Computed values

Q: What does rVV10 give for the (001) surface of rock-salt HfN (Fm-3m) (11.4 Å film) (remark: doubtful: it includes the strain energy of another functional's geometry)?
A: The surface energy is 1.7 J/m2.

Task: estimate the DFT (LDA) result for a (100) slab of Sr<sub>2</sub>MgWO<sub>6</sub> (I4/m) (8.2 Å thick film).
Answer: EA 3.9 eV

Task: estimate the DFT (PBEsol) result for a neutral missing Ge atom (v<sub>Ge</sub>) in GeSiN<sub>2</sub>O (Cm) (30 atoms per supercell, pure elements as reference).
Answer: ΔE<sub>f</sub> 10.2 eV

Task: estimate the DFT (LDA) result for ordered SnSSe<sub>0.75</sub>Te<sub>0.25</sub> (P3m1).
Answer: average DOS within approximately ±0.4 eV of the Fermi level 0.172 states/eV per atom

Q: What does PBE+D3(BJ) give for a sheet of LaYGeI2 (R3m) (1 layer) (remark: doubtful)?
A: The EA is 4.5 eV.

Q: What does DFT (PBEsol) give for a (11-20) slab of RuPt (P-6m2) (9.6 Å thick film)?
A: The surface energy is 2.8 J/m2.

Q: What does DFT (PBE) give for a (001) slab of tetragonal LiInO<sub>2</sub> (9.3 Å thick film) (remark: doubtful: it includes the strain energy of another functional's geometry)?
A: The surface energy is 0.7 J/m2.

Task: estimate the optB86b-vdW result for the (100) surface of TiMo (Cmmm) (11.1 Å film).
Answer: WF 3.9 eV

Q: What does DFT (LDA) give for a 2D form of 1T-HfS<sub>2</sub> (3 layers thick)?
A: The valence band maximum below the vacuum level is 6.5 eV.

Q: What does DFT (PBEsol) give for a neutral Si-on-Zr antisite defect (Si<sub>Zr</sub>) in zircon (ZrSiO<sub>4</sub>) (36 atoms/cell)?
A: The computed widest gap in the density of states around E<sub>F</sub> is 3.193 eV and the computed gap between the highest occupied and lowest unoccupied levels is 3.193 eV.
Experimentally, undoped ZrSiO4 (I41/amd) has a band gap of 7.1 eV (estimate from synchrotron-excited luminescence spectra).

Q: What does rev-vdW-DF2 give for MnOF (Pnma)?
A: The total magnetic moment per atom is 1.3 μB per atom.

Task: estimate the DFT (PBEsol) result for YScAl<sub>2</sub>N<sub>4</sub> (Pmmm) (remark: doubtful: it includes the strain energy of another functional's geometry).
Answer: enthalpy of mixing ΔH<sub>mix</sub> from the Pmmm end members YSc<sub>3</sub>N<sub>4</sub> and YAl<sub>3</sub>N<sub>4</sub> 141.7 meV atom⁻¹

Q: What does DFT (PBE) give for ordered Zn<sub>0.5</sub>Cd<sub>0.5</sub>O (P4/mmm) (remark: doubtful)?
A: The average DOS within approximately ±0.2 eV of the Fermi level is 0.043 states/eV per atom.

Q: What does DFT (r2SCAN) give for a (010) slab of Hf<sub>2</sub>TiC<sub>3</sub> (Immm) (6.8 Å thick film)?
A: The WF is 4.0 eV.

Task: estimate the DFT (LDA) result for a (110) slab of RuRhAl<sub>2</sub> (P4/mmm) (6.3 Å thick film) (remark: doubtful).
Answer: average DOS within approximately ±0.2 eV of the Fermi level 0.804 states/eV per atom

Q: What does DFT (PBEsol) give for a (010) slab of PdNiSi<sub>2</sub> (Pmc2<sub>1</sub>) (5.8 Å thick film)?
A: The ⟨d<sub>NN</sub>⟩ is 2.326 Å, the z<sub>max</sub> − z<sub>min</sub> of the slab's atomic positions is 4.700 Å and the min. internuclear distance is 2.292 Å.

Task: estimate the PET-OMat-S (machine-learned potential) result for Mn<sub>2</sub>FeNi (P4mm).
Answer: lowest optical phonon frequency at Γ (imaginary shown as negative) 145.5 cm⁻¹

Q: What does DFT (PBEsol) give for a neutral N interstitial in InGa4AlN6 (Cm) (36-atom cell)?
A: The net magnetic moment of the simulation cell (spin only) is 1 Bohr magnetons and the largest single-site spin moment (m<sub>max</sub>) is 0.397 Bohr magnetons.

Q: What does DFT (PBEsol) give for TiPtSi<sub>2</sub> (P2<sub>1</sub>/m)?
A: The lattice parameter a is 5.549 Å, the cell parameter along the b axis is 3.699 Å, the unit-cell edge length c is 5.959 Å, the ρ is 8.123 g cm⁻³, the ⟨d<sub>NN</sub>⟩ is 2.461 Å and the conventional unit-cell parameter β is 90.85 °.

Q: What does RPBE give for a neutral missing O atom (v<sub>O</sub>) (next to 1 Si) in ordered Hf<sub>0.5</sub>Zr<sub>0.5</sub>Si<sub>0.5</sub>Ge<sub>0.5</sub>O<sub>4</sub> (I-4m2) (36 atoms/cell)?
A: The computed widest gap in the density of states around E<sub>F</sub> is 2.388 eV and the computed gap between the highest occupied and lowest unoccupied levels is 2.388 eV.

Q: What does HSE06@PBE give for a (001) slab of ordered Mg<sub>0.5</sub>Zn<sub>0.5</sub>O (I4<sub>1</sub>/amd) (8.6 Å thick film)?
A: The computed E<sub>g</sub> is 2.9 eV.
Experiment gives Mg0.5Zn0.5O (alloy) a band gap of 4.5 eV (film).

Q: What does WC give for the (10-10) surface of KAlMo2O8 (P-3m1) (9.7 Å film) (remark: doubtful: it includes the strain energy of another functional's geometry)?
A: The surface energy is 2.1 J/m2.

Q: What does rVV10 give for a 2D form of Ge<sub>2</sub>Al<sub>2</sub>Se<sub>5</sub> (P-3m1) (2 layers thick)?
A: The WF is 5.3 eV.

Q: What does DFT (PBEsol) give for a (110) slab of SnS (Pnma) (3.8 Å thick film)?
A: The ⟨d<sub>NN</sub>⟩ is 2.603 Å, the z<sub>max</sub> − z<sub>min</sub> of the slab's atomic positions is 2.766 Å and the min. internuclear distance is 2.575 Å.